We ran PET-OMat-S (machine-learned potential) on VMo<sub>2</sub>N<sub>3</sub> [Pmn2<sub>1</sub>, #31] and found that its bulk modulus is 358 GPa.
We ran PET-OMAD-S (machine-learned potential) on VSc<sub>2</sub>N<sub>3</sub> [P-3m1, #164] (+1.2% [11-20] uniaxial strain) and found that its energy relative to the unstrained cell is 1.753 meV/atom and its uniaxial stress, positive in tension is 4.623 GPa.
When Nb<sub>2</sub>Se<sub>5</sub> [I4/mmm, #139] is calculated with DFT (PBE), the density of states within about 0.2 eV of the Fermi level is 0.545 states/eV per atom.
We ran r2SCAN meta-GGA on ordered Hf<sub>0.5</sub>Zr<sub>0.5</sub>O<sub>2</sub> [C2/m, #12] (ordered C2/m structure with 75% unlike-atom pairs) and found that its energy relative to the C2/m order with 25% unlike pairs is -1.754 meV/atom.
When Sc<sub>2</sub>LaS<sub>4</sub>Cl [P4/mmm, #123] is calculated with DFT (PBEsol), the electron effective mass is 0.70 electron masses.
When WSr<sub>2</sub>O<sub>4</sub> [I4/mmm, #139] (under 6 GPa) is calculated with SevenNet-0 (machine-learned potential), the volume is 14.5 Å³ per atom.
We ran DFT (PBEsol) on SnAg<sub>2</sub>Br<sub>6</sub> [Fm-3m, #225] and found that its formation energy is -0.32 eV per atom.
We ran GFN1-xTB (tight binding) on a sheet of NbW3S8 (-2.4% uniaxial strain along a shortest lattice vector) and found that its density of states within about 0.2 eV of the Fermi level is 0.517 states/eV per atom, its energy relative to the unstrained cell is 5.493 meV/atom and its uniaxial stress, positive in tension is -2.463 N/m.
We ran PBE+U on KScTi2O6 [Amm2] and found that its hole mass (harmonic mean over directions) is 1.614 m_e.
We ran MS2 on a 2D slab of WSSe (-0.75% in-plane biaxial strain) (remark: doubtful) and found that its ionization energy is 5.88 eV.
When Mn<sub>2</sub>Ba<sub>2</sub>As<sub>2</sub>O [P6<sub>3</sub>/mmc, #194] is calculated with DFT (PBEsol) (remark: not the ground state), the magnetic moment is 1.37 μB per atom.
We ran PBE+D3(BJ) on NbWS<sub>2</sub>Se<sub>2</sub> [P3m1, #156] and found that its density of states within about 0.2 eV of the Fermi level is 0.465 states/eV per atom, its shear modulus (Hill average) is 33.28 GPa, its Young's modulus (Hill average) is 83.79 GPa, its elastic constant C11 is 190.5 GPa, its elastic constant C12 is 49.33 GPa and its elastic constant C13 is 11.54 GPa.
We ran GFN1-xTB (tight binding) on Ge3Si5 [Cmm2] and found that its lowest optical phonon at the zone centre (negative if imaginary) is 72.89 cm⁻¹.
When half-Heusler FeTaSb [F-43m, #216] (-3% [110] uniaxial strain) is calculated with DFT (PBE), the calculated band gap is 0.79 eV. Measurements on unstrained FeTaSb (F-43m) find a band gap of 0.53 eV (room-temperature FTIR reflectance).
We ran PET-OMAD-S (machine-learned potential) on Pb<sub>3</sub>Sn<sub>2</sub>Si<sub>3</sub> [R3m, #160] and found that its formation energy is 0.33 eV per atom.
We ran DFT-LDA on Nb<sub>2</sub>W [P-3m1, #164] ((0001)-plane biaxial strain: -0.5%) (remark: doubtful) and found that its mean Fermi velocity is 4.888 10⁵ m/s.
When ReSTe [P6<sub>3</sub>mc, #186] is calculated with SCAN, the density of states within about 0.2 eV of the Fermi level is 0.732 states/eV per atom.
When AlB<sub>4</sub>N<sub>5</sub> [R3m, #160] is calculated with r2SCAN+D4, the hole mass (harmonic mean over directions) is 0.957 m_e.
We ran GW (G0W0@PBE) on ordered MgSi<sub>0.5</sub>Ge<sub>0.5</sub>O<sub>3</sub> [R3, #146] ((0001)-plane biaxial strain: +1.5%) and found that its calculated smallest direct gap is 7.196 eV.
When ordered In<sub>0.4</sub>Al<sub>0.6</sub>As [C2, #5] ((001)-plane biaxial strain: -1%) is calculated with HSE06@PBE, the calculated smallest direct gap is 1.527 eV.
When ordered Si<sub>0.5</sub>Ge<sub>0.5</sub> [P3m1, #156] is calculated with DFT-LDA, the volume is 20.6 Å³ per atom.
We ran DFT (PBE) on La<sub>4</sub>N<sub>2</sub>Se<sub>3</sub> [Pnnm, #58] and found that its volume is 26.3 Å³ per atom.
We ran DFT (PBEsol) on β-Fe<sub>2</sub>PO<sub>5</sub> [I4<sub>1</sub>/amd, #141] and found that its magnetic moment is 0.00 μB per atom.
When AlV<sub>2</sub> [P4<sub>2</sub>/mnm, #136] is calculated with MACE-MPA-0 (machine-learned potential), the formation energy is -0.16 eV per atom.